Relaxed structures from a DFT study of C on O's site in NbO2 (I41/a)

They can include metastable forms and reference structures, such as a clean host or a free molecule. Learned potentials proposed many of the starting structures, and made any amorphous part.

A periodic cell (CNb32O63, charge -2), relaxed in r2SCAN with forces of up to 0.18 eV/Å left:
96
Lattice="-6.8629 -6.8629 -2.9952 -6.8629 6.8629 -2.9952 0 0 -11.981" pbc="T T T"
O -12.016 0.365 -16.613
O -10.64 -1.755 -15.032
O -10.065 1.772 -15.025
O -7.028 -5.047 -14.92
O -7.03 1.712 -14.866
O -6.697 5.219 -14.888
Nb -8.715 -1.712 -14.791
Nb -5.13 -1.738 -13.658
C -11.698 0.3 -13.57
Nb -8.6 1.874 -13.64
Nb -5.136 5.08 -13.594
O -5.121 0.266 -13.521
O -5.181 3.13 -13.515
O -8.561 3.808 -13.455
O -8.66 -3.267 -13.408
O -8.63 -0.16 -13.413
O -5.036 -3.742 -13.317
Nb -12.015 -1.618 -13.263
Nb -8.452 -1.715 -12.132
Nb -1.849 -1.693 -12.142
Nb -11.881 1.661 -12.056
O -3.265 1.728 -12.075
Nb -5.341 -5.326 -12.018
O -7.304 -5.182 -11.991
O -6.518 -1.76 -11.978
O -7.222 1.703 -12.01
O -6.493 5.195 -11.992
O -10.463 -1.837 -11.87
O -3.767 -1.745 -11.933
Nb -5.29 1.665 -11.886
O -9.924 1.826 -11.91
Nb -8.432 5.16 -11.803
Nb -1.759 1.582 -10.651
O -5.235 -3.814 -10.604
O -5.172 0.128 -10.582
O -5.093 3.191 -10.567
O -8.57 -0.35 -10.499
O -12.06 0.166 -10.535
O -8.478 3.599 -10.521
O -8.549 -3.062 -10.44
O -1.769 -0.341 -10.445
Nb -8.59 -4.988 -10.324
Nb -5.151 -1.855 -10.301
Nb -8.579 1.583 -10.331
Nb -5.026 1.668 -9.179
O -3.59 -1.755 -9.025
O -6.704 -1.704 -9.008
O -10.656 -1.649 -8.988
O -10.135 1.679 -8.988
O -7.063 -5.097 -8.915
O -7.028 1.675 -8.933
O -3.102 1.679 -8.932
O -6.705 5.098 -8.868
Nb -8.721 -1.685 -8.798
Nb -8.592 1.868 -7.668
Nb -5.137 -1.632 -7.634
Nb -5.146 4.954 -7.604
O -1.685 -0.168 -7.476
O -5.129 0.303 -7.453
O -12.001 0.426 -7.473
O -5.18 3.021 -7.499
O -5.147 -3.645 -7.432
O -8.637 -3.244 -7.443
O -8.607 -0.149 -7.407
O -8.571 3.781 -7.443
Nb -12.039 -1.53 -7.307
Nb -5.307 -5.2 -6.264
Nb -1.837 -1.729 -6.151
Nb -8.435 -1.704 -6.133
O -3.283 1.742 -6.059
O -7.232 -5.151 -5.998
O -6.511 -1.719 -5.965
O -7.221 1.706 -6.046
O -9.935 1.786 -5.959
O -6.483 5.202 -5.988
O -10.486 -1.663 -5.943
O -3.763 -1.75 -5.947
Nb -5.3 1.699 -5.805
Nb -8.447 5.166 -5.811
O -5.163 -3.824 -4.71
Nb -1.777 1.576 -4.64
O -8.592 -3.06 -4.523
O -8.576 -0.34 -4.497
O -1.726 -0.335 -4.486
O -5.16 0.157 -4.47
O -5.142 3.303 -4.513
O -8.473 3.617 -4.512
Nb -8.562 -4.986 -4.327
Nb -5.147 -1.858 -4.29
Nb -8.526 1.586 -4.331
Nb -5.02 1.721 -3.151
O -3.546 -1.718 -3.054
Nb -4.984 -4.833 -3.024
O -6.742 -1.766 -3.027
O -3.082 1.728 -2.946
O -1.669 -0.143 -1.53

A periodic cell (CNb32O63), relaxed in r2SCAN with forces of up to 0.22 eV/Å left:
96
Lattice="-6.8629 -6.8629 -2.9952 -6.8629 6.8629 -2.9952 0 0 -11.981" pbc="T T T"
O -12.015 0.309 -16.514
O -10.101 1.819 -15.12
O -7.061 -5.176 -15.004
O -10.621 -1.72 -14.995
O -7.039 1.768 -14.908
O -6.7 5.183 -14.881
Nb -8.706 -1.713 -14.805
O -5.162 -3.682 -13.656
C -11.968 0.303 -13.728
Nb -8.622 1.84 -13.683
O -5.186 0.337 -13.556
Nb -5.135 5.045 -13.569
O -8.64 -3.278 -13.462
Nb -5.183 -1.57 -13.548
O -5.137 3.117 -13.508
O -8.612 3.777 -13.467
O -8.568 -0.163 -13.414
Nb -11.985 -1.589 -13.211
Nb -1.854 -1.728 -12.159
O -7.257 -5.099 -12.078
Nb -8.451 -1.746 -12.148
Nb -11.873 1.485 -12.074
O -7.233 1.743 -12.061
O -3.289 1.703 -12.085
O -3.803 -1.798 -11.952
O -6.481 5.12 -11.98
Nb -5.315 -5.014 -11.893
O -6.478 -1.822 -11.914
O -9.925 1.706 -11.947
O -10.404 -1.743 -11.836
Nb -5.302 1.749 -11.848
Nb -8.395 5.118 -11.831
Nb -1.758 1.552 -10.659
O -5.155 0.176 -10.607
O -8.521 -3.094 -10.474
O -8.465 -0.381 -10.464
O -1.792 -0.381 -10.465
O -5.137 3.235 -10.52
O -8.51 3.593 -10.482
O -5.121 -3.751 -10.379
Nb -8.554 1.552 -10.376
Nb -8.561 -5.025 -10.337
O -12 0.305 -10.343
Nb -5.136 -1.738 -10.234
Nb -5.018 1.712 -9.165
O -10.63 -1.659 -8.95
O -10.101 1.674 -9.019
O -7.054 -5.169 -8.914
O -6.663 -1.789 -8.936
O -3.598 -1.775 -8.944
O -7.019 1.684 -8.931
O -3.092 1.696 -8.95
Nb -8.709 -1.738 -8.822
O -6.726 5.148 -8.848
Nb -8.579 1.862 -7.693
Nb -5.118 -1.583 -7.566
O -1.668 -0.171 -7.586
Nb -5.134 5.09 -7.594
O -5.146 -3.736 -7.486
O -8.56 -0.184 -7.453
O -5.141 0.322 -7.465
O -12.015 0.394 -7.49
O -5.152 3.118 -7.519
O -8.619 3.785 -7.46
O -8.649 -3.273 -7.412
Nb -12.015 -1.578 -7.277
Nb -1.807 -1.697 -6.168
Nb -5.317 -5.033 -6.096
Nb -8.426 -1.722 -6.148
O -7.212 1.721 -6.071
O -3.275 1.734 -6.105
O -7.242 -5.172 -6.012
O -9.925 1.697 -6.029
O -6.499 5.232 -5.97
O -6.481 -1.787 -5.933
O -3.774 -1.778 -5.933
O -10.468 -1.657 -5.919
Nb -11.844 1.679 -5.863
Nb -5.285 1.755 -5.862
Nb -8.426 5.152 -5.846
Nb -1.784 1.573 -4.667
O -5.163 3.322 -4.584
O -8.51 3.606 -4.561
O -5.134 -3.817 -4.495
O -8.585 -3.074 -4.516
O -8.543 -0.348 -4.522
O -1.823 -0.346 -4.451
O -5.16 0.182 -4.546
Nb -8.524 1.573 -4.372
Nb -8.592 -5.001 -4.343
Nb -5.123 -1.78 -4.284
Nb -5.033 1.761 -3.193
O -6.687 -1.755 -3.048
O -3.633 -1.74 -2.952
O -3.121 1.717 -2.961
O -1.739 -0.181 -1.548

A periodic cell (CNb32O63, charge -2), relaxed in r2SCAN with forces of up to 0.23 eV/Å left:
96
Lattice="-6.8629 -6.8629 -2.9952 -6.8629 6.8629 -2.9952 0 0 -11.981" pbc="T T T"
O -11.996 0.198 -16.506
O -7.042 -5.051 -14.958
O -10.631 -1.694 -15.019
O -10.109 1.669 -14.985
O -7.028 1.68 -14.884
Nb -8.695 -1.724 -14.792
O -6.676 5.158 -14.833
Nb -5.099 -1.603 -13.661
Nb -8.603 1.87 -13.641
Nb -5.112 4.988 -13.642
O -12.002 0.334 -13.524
O -5.146 3.062 -13.506
O -8.68 3.808 -13.458
O -8.591 -3.254 -13.38
O -8.577 -0.176 -13.435
O -5.144 0.331 -13.449
O -5.132 -3.596 -13.343
Nb -12.013 -1.6 -13.318
Nb -1.762 -1.686 -12.179
Nb -5.321 -5.174 -12.128
Nb -8.361 -1.696 -12.099
O -3.71 -1.66 -12.063
O -3.277 1.75 -12.051
O -7.247 -5.179 -11.985
O -10.433 -1.71 -12.02
O -6.442 -1.712 -12.018
O -9.956 1.694 -12.013
O -7.249 1.715 -12.003
O -6.54 5.168 -12.016
Nb -11.882 1.681 -11.807
Nb -5.315 1.694 -11.832
Nb -8.476 5.165 -11.834
Nb -1.755 1.598 -10.665
O -5.151 3.27 -10.603
O -8.6 3.606 -10.562
O -5.093 -3.862 -10.521
O -8.636 -3.071 -10.516
O -8.643 -0.321 -10.519
O -5.074 0.202 -10.521
Nb -5.004 -1.9 -10.356
O -1.801 -0.33 -10.446
O -12.012 0.142 -10.448
Nb -8.598 -4.98 -10.326
Nb -8.616 1.585 -10.314
C -6.582 -1.668 -9.262
Nb -5.019 1.733 -9.16
O -7.03 -5.162 -9.067
O -10.66 -1.714 -8.974
O -3.1 1.739 -8.968
O -7.043 1.761 -8.975
O -6.678 5.122 -8.951
O -10.15 1.714 -8.914
Nb -8.526 -1.698 -8.762
O -3.744 -1.695 -8.841
Nb -8.583 1.849 -7.656
Nb -5.076 4.979 -7.685
Nb -5.445 -1.573 -7.555
O -5.157 -3.631 -7.48
Nb -12.027 -1.584 -7.453
O -1.741 -0.171 -7.53
O -5.176 0.379 -7.492
O -5.129 3.048 -7.452
O -8.56 3.801 -7.464
O -8.605 -3.313 -7.393
O -8.636 -0.106 -7.379
O -12.072 0.353 -7.388
Nb -5.293 -5.171 -6.173
Nb -8.461 -1.709 -6.163
Nb -1.875 -1.716 -6.144
O -6.443 5.129 -6.088
O -7.218 -5.152 -5.964
O -10.507 -1.72 -6.024
O -3.77 -1.739 -5.968
O -7.215 1.725 -6.01
O -3.266 1.705 -6.031
O -9.935 1.801 -5.957
O -6.499 -1.752 -5.839
Nb -5.287 1.702 -5.828
Nb -11.855 1.767 -5.84
Nb -8.393 5.156 -5.834
Nb -1.708 1.604 -4.668
O -5.151 0.136 -4.572
O -5.141 -3.812 -4.54
O -8.613 -3.064 -4.509
O -8.57 -0.346 -4.494
O -1.68 -0.349 -4.482
O -8.506 3.602 -4.524
O -5.215 3.234 -4.415
Nb -8.577 -4.99 -4.327
Nb -5.109 -1.879 -4.297
Nb -8.553 1.574 -4.321
Nb -5.004 1.648 -3.166
O -6.69 -1.746 -3.026
O -3.535 -1.72 -3.029
O -3.087 1.669 -2.968
O -1.649 -0.14 -1.57

A periodic cell (CNb32O63), relaxed in r2SCAN with forces of up to 0.15 eV/Å left:
96
Lattice="-6.8629 -6.8629 -2.9952 -6.8629 6.8629 -2.9952 0 0 -11.981" pbc="T T T"
O -12.02 0.167 -16.444
O -7.032 -5.116 -15.03
O -10.642 -1.71 -14.988
O -10.115 1.676 -14.972
O -7.032 1.72 -14.899
O -6.702 5.121 -14.887
Nb -8.716 -1.726 -14.835
Nb -5.119 -1.593 -13.639
Nb -8.6 1.866 -13.639
Nb -5.153 4.981 -13.615
O -8.559 -0.181 -13.474
O -12.01 0.32 -13.516
O -5.149 0.333 -13.456
O -5.14 3.055 -13.474
O -8.67 3.804 -13.463
O -5.168 -3.605 -13.379
O -8.543 -3.263 -13.433
Nb -12.024 -1.603 -13.295
Nb -8.429 -1.707 -12.161
Nb -1.828 -1.713 -12.178
Nb -5.313 -5.17 -12.119
O -7.245 -5.189 -11.97
O -10.442 -1.715 -11.98
O -6.472 -1.703 -11.961
O -3.753 -1.714 -11.998
O -9.939 1.653 -12.003
O -7.246 1.709 -12.009
O -3.264 1.728 -12.031
O -6.561 5.164 -11.984
Nb -8.482 5.154 -11.858
Nb -11.868 1.656 -11.792
Nb -5.313 1.694 -11.834
Nb -1.722 1.581 -10.667
O -5.174 3.275 -10.612
O -8.613 3.598 -10.571
O -5.098 -3.847 -10.49
O -8.608 -3.072 -10.547
O -8.588 -0.352 -10.515
O -1.78 -0.351 -10.475
O -5.108 0.202 -10.493
Nb -5.173 -1.89 -10.373
O -11.979 0.136 -10.381
Nb -8.586 -5.003 -10.326
Nb -8.585 1.584 -10.312
Nb -4.999 1.759 -9.158
O -7.022 -5.168 -9.057
C -6.53 -1.745 -8.959
O -3.077 1.759 -8.993
O -10.626 -1.755 -8.939
Nb -8.634 -1.725 -8.87
O -3.777 -1.71 -8.946
O -10.12 1.702 -8.937
O -7.03 1.744 -8.945
O -6.686 5.123 -8.898
Nb -8.58 1.857 -7.652
Nb -5.091 4.994 -7.642
O -5.065 -3.656 -7.479
Nb -5.25 -1.564 -7.486
O -8.658 -0.176 -7.451
O -1.778 -0.179 -7.55
O -12.027 0.338 -7.469
O -5.099 0.384 -7.517
O -8.581 3.791 -7.464
O -8.631 -3.273 -7.415
O -5.125 3.06 -7.443
Nb -12.01 -1.589 -7.331
Nb -8.477 -1.71 -6.168
Nb -1.823 -1.721 -6.166
Nb -5.297 -5.163 -6.144
O -7.229 -5.138 -5.979
O -9.948 1.74 -5.99
O -7.225 1.665 -6.029
O -3.255 1.707 -6.026
O -6.461 5.14 -6.017
O -3.733 -1.754 -5.933
O -10.482 -1.729 -5.944
O -6.513 -1.75 -5.915
Nb -8.389 5.152 -5.853
Nb -11.867 1.724 -5.812
Nb -5.292 1.695 -5.837
Nb -1.708 1.589 -4.671
O -5.152 0.135 -4.564
O -8.537 3.593 -4.565
O -5.132 -3.808 -4.52
O -8.594 -3.063 -4.532
O -8.567 -0.354 -4.521
O -1.709 -0.345 -4.483
O -5.19 3.238 -4.519
Nb -8.588 -4.997 -4.343
Nb -5.111 -1.886 -4.29
Nb -8.565 1.577 -4.328
Nb -5.014 1.673 -3.174
O -6.679 -1.737 -3.024
O -3.574 -1.716 -3.005
O -3.095 1.685 -2.978
O -1.68 -0.166 -1.56

A periodic cell (CNb32O63, charge -1, atomic moments summing to 0.9 μB), relaxed in r2SCAN with forces of up to 0.23 eV/Å left:
96
Lattice="-6.8629 -6.8629 -2.9952 -6.8629 6.8629 -2.9952 0 0 -11.981" pbc="T T T"
O -12.009 0.21 -16.533
O -10.641 -1.682 -15.021
O -10.112 1.674 -14.994
O -7.056 -5.049 -14.946
O -7.031 1.675 -14.882
Nb -8.701 -1.716 -14.801
O -6.688 5.165 -14.838
Nb -5.113 -1.615 -13.654
Nb -8.605 1.87 -13.642
Nb -5.127 4.989 -13.632
O -12.004 0.333 -13.528
O -5.156 3.065 -13.522
O -8.675 3.808 -13.458
O -8.605 -3.25 -13.401
O -8.579 -0.174 -13.436
O -5.152 0.319 -13.446
O -5.152 -3.6 -13.329
Nb -12.017 -1.602 -13.318
Nb -1.771 -1.694 -12.177
Nb -5.327 -5.184 -12.131
Nb -8.384 -1.698 -12.118
O -3.283 1.756 -12.069
O -7.255 -5.178 -11.995
O -10.44 -1.709 -12.01
O -6.456 -1.713 -11.984
O -3.721 -1.669 -12.044
O -9.952 1.689 -12.008
O -7.249 1.719 -12.006
O -6.539 5.181 -12.018
Nb -11.878 1.674 -11.804
Nb -5.314 1.689 -11.836
Nb -8.468 5.164 -11.843
Nb -1.77 1.593 -10.665
O -5.159 3.275 -10.614
O -8.602 3.605 -10.567
O -5.105 -3.859 -10.519
O -8.622 -3.069 -10.516
O -8.627 -0.328 -10.513
O -1.813 -0.333 -10.45
O -5.09 0.2 -10.512
Nb -5.041 -1.905 -10.382
O -12.007 0.141 -10.438
Nb -8.597 -4.986 -10.325
Nb -8.603 1.585 -10.315
Nb -5.018 1.746 -9.164
O -7.028 -5.16 -9.064
C -6.555 -1.668 -9.143
O -10.656 -1.716 -8.974
O -3.101 1.747 -8.961
O -7.04 1.751 -8.958
O -3.749 -1.704 -8.887
O -10.141 1.697 -8.916
O -6.681 5.125 -8.935
Nb -8.563 -1.706 -8.794
Nb -8.583 1.856 -7.651
Nb -5.083 4.984 -7.676
O -5.126 -3.639 -7.478
Nb -5.366 -1.561 -7.538
O -1.752 -0.171 -7.539
O -5.14 0.388 -7.487
O -8.57 3.794 -7.468
O -8.632 -3.29 -7.404
Nb -12.033 -1.585 -7.442
O -8.66 -0.138 -7.403
O -12.072 0.354 -7.385
O -5.13 3.054 -7.448
Nb -5.292 -5.17 -6.172
Nb -1.855 -1.716 -6.157
Nb -8.491 -1.709 -6.147
O -6.452 5.131 -6.078
O -7.222 -5.143 -5.972
O -10.507 -1.713 -6.001
O -3.755 -1.746 -5.962
O -7.217 1.701 -6.023
O -3.26 1.721 -6.022
O -9.94 1.795 -5.955
O -6.514 -1.754 -5.893
Nb -11.859 1.785 -5.855
Nb -5.288 1.711 -5.83
Nb -8.405 5.157 -5.839
Nb -1.705 1.595 -4.665
O -5.149 -3.806 -4.555
O -5.152 0.137 -4.587
O -8.61 -3.061 -4.513
O -8.567 -0.347 -4.507
O -1.694 -0.344 -4.486
O -8.503 3.6 -4.538
O -5.21 3.235 -4.405
Nb -8.58 -4.995 -4.331
Nb -5.116 -1.868 -4.305
Nb -8.553 1.58 -4.32
Nb -5.006 1.641 -3.161
O -6.696 -1.74 -3.037
O -3.552 -1.725 -3.027
O -3.087 1.67 -2.972
O -1.654 -0.145 -1.569

A periodic cell (CNb32O63, charge -2), relaxed in r2SCAN with forces of up to 0.22 eV/Å left:
96
Lattice="-6.8629 -6.8629 -2.9952 -6.8629 6.8629 -2.9952 0 0 -11.981" pbc="T T T"
C -12.023 0.347 -16.64
Nb -11.977 -1.626 -16.537
O -7.044 -5.016 -15
O -10.611 -1.782 -14.968
Nb -12.174 1.402 -14.996
O -10.109 1.717 -14.939
O -7.031 1.666 -14.922
Nb -8.677 -1.718 -14.804
O -6.668 5.06 -14.79
Nb -5.093 -1.867 -13.651
O -5.14 0.205 -13.555
Nb -8.583 1.874 -13.639
O -5.165 3.02 -13.495
O -8.537 -3.252 -13.391
O -8.545 -0.164 -13.445
O -11.985 0.202 -13.424
O -8.647 3.799 -13.419
O -5.153 -3.79 -13.166
Nb -5.317 1.566 -12.151
Nb -8.417 -1.684 -12.126
Nb -1.735 -1.709 -12.143
O -7.259 -5.175 -11.951
O -3.734 -1.673 -11.966
O -6.452 -1.648 -11.969
O -9.954 1.675 -12.042
O -3.26 1.705 -11.971
O -10.386 -1.733 -11.945
O -7.24 1.703 -11.924
O -6.557 5.117 -11.934
Nb -11.873 1.694 -11.85
Nb -8.491 5.165 -11.814
O -5.164 3.062 -10.758
Nb -1.719 1.597 -10.671
O -8.724 3.615 -10.576
O -8.563 -3.066 -10.485
O -8.619 -0.311 -10.493
O -12.039 0.125 -10.546
O -5.139 0.395 -10.488
O -5.142 -3.702 -10.408
Nb -5.078 -1.791 -10.406
O -1.743 -0.335 -10.439
Nb -8.602 -4.994 -10.34
Nb -8.646 1.612 -10.32
Nb -5.12 4.999 -10.278
O -6.657 -1.625 -9.201
O -7.049 -5.199 -9.086
Nb -5.027 1.983 -9.065
O -10.623 -1.722 -8.971
O -7.067 1.825 -9.008
O -3.114 1.78 -8.993
O -6.745 5.048 -9.03
O -3.738 -1.625 -8.928
O -10.172 1.73 -8.916
Nb -8.645 -1.695 -8.808
Nb -8.607 1.872 -7.654
Nb -5.117 4.96 -7.709
O -5.248 -3.583 -7.571
O -5.228 0.398 -7.585
Nb -5.352 -1.528 -7.536
O -1.782 -0.186 -7.497
O -12.047 0.387 -7.505
O -8.55 -3.29 -7.445
Nb -12.064 -1.513 -7.374
O -8.616 -0.118 -7.441
O -8.575 3.816 -7.429
O -5.127 3.008 -7.33
Nb -5.312 -5.176 -6.247
Nb -8.48 -1.705 -6.178
O -3.848 -1.721 -6.055
Nb -1.884 -1.725 -6.087
O -6.451 5.143 -6.073
O -7.238 -5.178 -5.982
O -10.514 -1.777 -6.002
O -7.243 1.685 -6.013
O -3.276 1.67 -6.024
O -9.95 1.821 -5.996
O -6.511 -1.669 -5.849
Nb -5.321 1.674 -5.775
Nb -8.387 5.169 -5.779
O -5.193 -3.809 -4.694
Nb -1.706 1.586 -4.674
O -8.589 -3.052 -4.531
O -1.697 -0.357 -4.474
O -8.634 -0.349 -4.512
O -5.118 0.132 -4.466
O -5.208 3.246 -4.49
O -8.54 3.589 -4.523
Nb -8.59 -4.979 -4.338
Nb -5.111 -1.9 -4.263
Nb -8.574 1.58 -4.31
Nb -4.985 1.693 -3.163
O -6.694 -1.754 -3.015
O -3.515 -1.706 -3.005
O -3.063 1.692 -2.991
Nb -5.004 -4.812 -2.912
O -1.664 -0.135 -1.493

A periodic cell (CNb32O63), relaxed in r2SCAN with forces of up to 0.22 eV/Å left:
96
Lattice="-6.8629 -6.8629 -2.9952 -6.8629 6.8629 -2.9952 0 0 -11.981" pbc="T T T"
C -11.983 0.333 -16.488
O -7.08 -5.093 -14.994
O -10.626 -1.711 -14.965
O -10.072 1.755 -14.98
O -7.009 1.716 -14.865
O -6.692 5.103 -14.885
Nb -8.693 -1.709 -14.798
Nb -5.127 -1.634 -13.589
Nb -8.576 1.884 -13.63
Nb -5.121 5.047 -13.601
O -5.146 -3.779 -13.494
O -5.141 0.277 -13.511
O -11.995 0.35 -13.481
O -5.138 3.075 -13.478
O -8.637 -3.258 -13.41
O -8.574 -0.168 -13.438
O -8.593 3.81 -13.437
Nb -11.991 -1.613 -13.285
Nb -1.829 -1.714 -12.151
Nb -5.319 -5.209 -12.053
Nb -8.414 -1.705 -12.138
O -3.277 1.701 -12.117
O -7.269 -5.123 -12.005
O -3.772 -1.792 -11.96
O -9.934 1.705 -11.997
O -7.219 1.697 -11.994
O -6.483 5.15 -11.967
O -6.476 -1.788 -11.947
O -10.452 -1.704 -11.921
Nb -11.861 1.721 -11.803
Nb -5.281 1.715 -11.843
Nb -8.411 5.162 -11.823
Nb -1.767 1.588 -10.679
O -5.142 0.161 -10.551
O -5.149 3.267 -10.558
O -5.104 -3.787 -10.468
O -8.587 -3.054 -10.498
O -8.566 -0.344 -10.491
O -1.743 -0.342 -10.469
O -11.995 0.169 -10.454
O -8.57 3.603 -10.541
Nb -8.583 -4.981 -10.337
Nb -5.121 -1.85 -10.295
Nb -8.582 1.583 -10.317
Nb -5.01 1.711 -9.172
O -7.015 -5.138 -9.068
O -10.636 -1.713 -8.98
O -6.687 -1.717 -9.033
O -3.6 -1.694 -8.981
O -3.091 1.71 -8.952
O -10.126 1.714 -8.925
O -7.027 1.728 -8.943
O -6.682 5.149 -8.93
Nb -8.708 -1.716 -8.807
Nb -5.151 -1.56 -7.628
Nb -8.576 1.888 -7.642
Nb -5.133 4.987 -7.628
O -5.147 -3.589 -7.462
O -8.589 -0.161 -7.455
O -1.692 -0.161 -7.526
O -12.017 0.341 -7.535
O -5.132 0.362 -7.489
O -5.132 3.059 -7.476
O -8.561 3.818 -7.475
O -8.529 -3.264 -7.421
Nb -12.011 -1.615 -7.296
Nb -5.291 -5.142 -6.181
Nb -1.851 -1.705 -6.16
Nb -8.417 -1.696 -6.147
O -7.224 -5.179 -5.97
O -10.452 -1.774 -5.957
O -6.485 -1.691 -5.954
O -3.771 -1.715 -5.972
O -7.215 1.696 -6.04
O -3.25 1.729 -6.027
O -9.885 1.774 -5.989
O -6.481 5.175 -6.006
Nb -11.839 1.622 -5.941
Nb -5.288 1.704 -5.832
Nb -8.414 5.164 -5.822
Nb -1.696 1.583 -4.671
O -5.158 -3.768 -4.561
O -5.167 3.273 -4.559
O -8.571 -3.045 -4.509
O -8.564 -0.347 -4.496
O -1.721 -0.341 -4.476
O -5.122 0.166 -4.522
O -8.495 3.607 -4.539
Nb -8.578 -4.973 -4.361
Nb -5.13 -1.856 -4.312
Nb -8.53 1.584 -4.322
Nb -5.008 1.72 -3.165
O -6.675 -1.759 -3.022
O -3.595 -1.762 -3.009
O -3.075 1.718 -3.004
O -1.708 -0.166 -1.524

A periodic cell (CNb32O63, charge -1, atomic moments summing to 0.9 μB), relaxed in r2SCAN with forces of up to 0.20 eV/Å left:
96
Lattice="-6.8629 -6.8629 -2.9952 -6.8629 6.8629 -2.9952 0 0 -11.981" pbc="T T T"
C -11.97 0.306 -16.332
O -7.061 -5.14 -14.998
O -10.616 -1.713 -14.992
O -10.096 1.791 -14.962
O -7.028 1.722 -14.902
Nb -8.709 -1.717 -14.808
Nb -5.125 5.125 -13.673
O -5.154 -3.754 -13.593
Nb -5.137 -1.626 -13.562
Nb -8.587 1.867 -13.641
O -5.161 0.296 -13.511
O -12.011 0.365 -13.505
O -5.13 3.063 -13.483
O -8.616 -3.268 -13.423
O -8.557 -0.169 -13.435
O -8.623 3.804 -13.431
Nb -11.986 -1.569 -13.314
Nb -1.82 -1.729 -12.157
Nb -5.334 -5.066 -12.094
Nb -8.42 -1.715 -12.144
O -3.27 1.672 -12.075
O -7.287 -5.131 -11.978
O -9.945 1.681 -12.003
O -7.235 1.704 -11.984
O -6.502 5.15 -11.979
O -6.468 -1.799 -11.92
O -3.789 -1.789 -11.939
O -10.44 -1.712 -11.937
Nb -5.301 1.749 -11.873
Nb -11.867 1.673 -11.823
Nb -8.41 5.155 -11.839
Nb -1.754 1.578 -10.679
O -5.143 3.296 -10.61
O -8.615 3.604 -10.559
O -8.594 -3.065 -10.492
O -1.772 -0.358 -10.47
O -8.577 -0.337 -10.51
O -5.144 0.207 -10.517
O -5.117 -3.76 -10.395
O -12.018 0.158 -10.423
Nb -8.595 -4.992 -10.342
Nb -5.103 -1.815 -10.264
Nb -8.601 1.582 -10.318
Nb -5.019 1.774 -9.177
O -7.045 -5.196 -9.059
O -6.689 -1.678 -9.085
O -10.615 -1.711 -8.999
O -3.103 1.732 -8.967
O -7.045 1.797 -8.961
O -6.692 5.125 -8.961
O -3.639 -1.669 -8.902
O -10.144 1.739 -8.941
Nb -8.676 -1.711 -8.812
Nb -5.128 4.998 -7.655
O -5.217 -3.588 -7.577
O -12.029 0.343 -7.608
O -5.204 0.377 -7.573
Nb -8.594 1.874 -7.648
Nb -5.205 -1.545 -7.54
O -1.736 -0.18 -7.524
O -8.592 3.816 -7.471
O -8.53 -3.283 -7.448
O -8.585 -0.15 -7.446
O -5.132 3.072 -7.449
Nb -11.991 -1.619 -7.333
Nb -5.312 -5.115 -6.196
Nb -8.431 -1.712 -6.163
Nb -1.853 -1.721 -6.161
O -7.238 -5.178 -5.986
O -10.422 -1.805 -5.975
O -3.799 -1.728 -5.975
Nb -11.854 1.486 -5.952
O -9.916 1.748 -5.996
O -7.224 1.701 -6.035
O -3.274 1.68 -6.048
O -6.482 5.149 -6.013
O -6.481 -1.711 -5.887
Nb -5.302 1.692 -5.819
Nb -8.407 5.151 -5.829
Nb -1.721 1.572 -4.675
O -8.534 3.594 -4.56
O -5.148 -3.784 -4.539
O -8.548 -3.062 -4.503
O -8.568 -0.353 -4.51
O -1.726 -0.363 -4.487
O -5.127 0.153 -4.507
O -5.158 3.251 -4.543
Nb -8.582 -4.987 -4.354
Nb -5.131 -1.878 -4.261
Nb -8.562 1.575 -4.32
Nb -5.012 1.718 -3.152
O -6.677 -1.735 -3.002
O -3.594 -1.727 -2.971
O -3.074 1.694 -2.996
O -6.713 5.077 -2.956
O -1.696 -0.18 -1.527
